DFT results

DFT-PBEsol predicts that fergusonite LaNbO4 in C2/c has a lattice constant a of 7.247 Å, a lattice constant b of 11.42 Å, a lattice constant c of 5.156 Å, a density of 6.030 g/cm³, a mean distance to the nearest neighbour of 1.973 Å and a β of the conventional cell of 130.2 °. Measurements on it find a = 7.358, b = 11.538, c = 5.213 Å (single crystal, single-crystal X-ray diffraction, on the paper's own axes) and a density of 5.906 g/cm³ (monoclinic, powder, X-ray density, XRD unit cell).
HSEsol predicts that rhombohedral Sn₃GeSi₆ in R3m (+2.25% shear strain between [0001] and [11-20]) has a theoretical band gap of 0.32 eV.
DFT-PBEsol predicts that cubic YNiSb in F4̄3m (-3.6% biaxial strain in the (001) plane, other dimensions held) has a mean distance to the nearest neighbour of 2.650 Å, a shortest distance from Y to its first shell of neighbours of 2.650 Å and a longest distance from Y to its first shell of neighbours of 2.650 Å.
SCAN+rVV10 gives CrB-type VB a volume of 8.9 Å³ per atom. In the lab, it shows a volume of 9.43 Å³/atom (diffraction).
HSEsol gives Y2Rh2Cu in Immm a lowest optical phonon at the zone centre (negative if imaginary) of 103.9 cm⁻¹.
MVS predicts that hexagonal Pd₂Si₃ in P6₃/mmc has a density of states within about 0.2 eV of the Fermi level of 0.243 states/eV per atom.
DFT-HSE06 gives tetragonal PbCaF₄ in P4/mmm a theoretical smallest direct gap of 6.121 eV.
LAK predicts that cubic AuNbF₆ in Fm3̄m has a theoretical band gap of 2.40 eV.
DFT-HSE06 predicts that orthorhombic TiMo₂Co in Imm2 has a density of states within about 0.2 eV of the Fermi level of 0.463 states/eV per atom, a spin polarisation near the Fermi level of 1.41 % and a largest spin moment on one atom of 1.954 μB.
PET-OMAD-S (machine-learned potential) gives rhombohedral InAl₃As₂Sb₂ in R3m (+3% biaxial strain in the (0001) plane) (remark: without LO-TO splitting) a highest zone-center phonon of 346 cm⁻¹.
DFT-r2SCAN predicts that tetragonal CsPbCl₃ in I4/mcm has a volume of 35.5 Å³ per atom. Measurements on CsPbCl3 (Pm-3m) find a volume of 35.22 Å³/atom (diffraction).
DFT-PBEsol predicts that triclinic WAl in P1̄ (on the lattice of WPt) has an electron-phonon coupling constant λ of 0.442 and an electrons' mean free path at 300 K of 8.337 nm.
BEEF-vdW predicts that ScNi4Pb in Cmmm (on the lattice of ScNi4Ga) has a density of states within about 0.2 eV of the Fermi level of 0.773 states/eV per atom.
EAM (force field) gives Co3Pt in Pm-3m a shear modulus (Hill average) of 54.65 GPa, a Young's modulus (Hill average) of 149.8 GPa, an elastic constant C11 of 229.1 GPa, an elastic constant C12 of 175.4 GPa, an elastic constant C44 of 87.62 GPa and a Poisson's ratio (Hill average) of 0.371.
DFT-PBEsol predicts that tetragonal Ir₂CoNi in I4̄m2 has a lowest optical phonon at the zone centre (negative if imaginary) of 155.8 cm⁻¹.
DFT-HSE06 gives rhombohedral BaSr₂In₃Sn₃H₃ in R3 a density of 5.523 g/cm³, a mean distance to the nearest neighbour of 2.352 Å, a lattice constant a of 8.143 Å, a lattice constant c of 15.96 Å, a mean distance from Ba to its 3 nearest neighbours of 2.821 Å and a mean distance from Sr to its 3 nearest neighbours of 2.699 Å.
DFT-PBEsol gives Sn2Si2CGe3 in Pmm2 a bulk modulus of 78 GPa.
DFT-HSE06 predicts that monoclinic Sn₅GeSi₃C in Cm (-4.5% biaxial strain in the (001) plane) has a density of states within about 0.2 eV of the Fermi level of 0.050 states/eV per atom, an energy relative to the unstrained cell of 42.87 meV/atom and a mean in-plane stress, positive in tension of -6.476 GPa.
DFT-PBEsol gives monoclinic HfZrO₄ in P2/c an elastic Debye temperature of 358.7 K.
DFT (LDA) predicts that A15 W (+2.4% biaxial strain in the (110) plane) has a density of states within about 0.2 eV of the Fermi level of 0.335 states/eV per atom, an energy relative to the unstrained cell of 28.88 meV/atom and a mean in-plane stress, positive in tension of 12.02 GPa.
r²SCAN+D3(BJ) gives trigonal Ag₂HfBr₆ in P3̄1m a volume of 29.0 Å³ per atom.
DFT-PBEsol gives tetragonal Al₂S₂Te in I4₁md an elastic constant C33 of 51.66 GPa, an elastic constant C44 of 21.77 GPa, a highest zone-centre vibration of the computed cell of 474.4 cm⁻¹, a Poisson's ratio (Hill average) of 0.210, a longitudinal speed of sound in a polycrystal of 4.080 km/s and a transverse speed of sound in a polycrystal of 2.472 km/s.
HSEsol gives monoclinic Rb₂HfCl₂I₄ in C2/m (-1% uniaxial strain along [100]) (remark: without LO-TO splitting) a highest zone-center phonon of 299 cm⁻¹.
PBEsol+SOC predicts that cubic LiZrIrGe in F4̄3m has a theoretical band gap of 1.49 eV.
DFT-PBEsol predicts that cubic BaLu₂Se₄ in Fd3̄m has a formation energy of -1.77 eV per atom.
DFT-PBEsol gives Hf3ZrIn2 in P-3m1 a volume of 21.1 Å³ per atom.
B3LYP predicts that HgBe3S3Se in R3m has an elastic constant C33 of 184.7 GPa, an elastic constant C44 of 40.28 GPa, a Poisson's ratio (Hill average) of 0.252, a longitudinal speed of sound in a polycrystal of 5.311 km/s, a transverse speed of sound in a polycrystal of 3.058 km/s and an elastic Debye temperature of 384.5 K.
DFT-r2SCAN gives rhombohedral ScZn₂SbO₆ in R3 a lattice constant a of 5.230 Å, a lattice constant c of 14.04 Å, a density of 5.894 g/cm³, a mean distance to the nearest neighbour of 1.990 Å and a mean distance from O to its 3 nearest neighbours of 2.031 Å.
PET-OMat-S (machine-learned potential) predicts that rhombohedral BeZn₄S₃Te₂ in R3m (+1% biaxial strain in the (10-10) plane) (remark: without LO-TO splitting) has a highest zone-center phonon of 478 cm⁻¹.
DFT-HSE06 predicts that CdIn2Se4 in P-42m has a theoretical band gap of 1.78 eV. Experimentally, it has a band gap of 1.55 eV (α, indirect, photoconductivity).
DFT-PBEsol predicts that orthorhombic ZrTiGe₂O₈ in Immm (at 2.5 GPa) has a volume of 10.4 Å³ per atom.
DFT-PBEsol gives Sr2CuZnO4 in P4/mmm (-1% biaxial strain in the (001) plane) a density of states within about 0.2 eV of the Fermi level of 0.083 states/eV per atom, an energy relative to the unstrained cell of 2.169 meV/atom and a mean in-plane stress, positive in tension of -2.281 GPa.